Computed values

[DFT-HSE06] h-InYO₃: theoretical band gap = 3.6 eV [measured: band gap = 3.8 eV (powder, diffuse reflectance edge)]
[DFT-HSE06] SnGeO4 (Cmmm): theoretical band gap = 3.0 eV
[DFT-HSE06] orthorhombic BeHg₂Te₃ (Cmc2₁): theoretical band gap = 1.2 eV
[DFT-HSE06] cubic TiSb₁₂O₂₀ (I23): theoretical band gap = 3.4 eV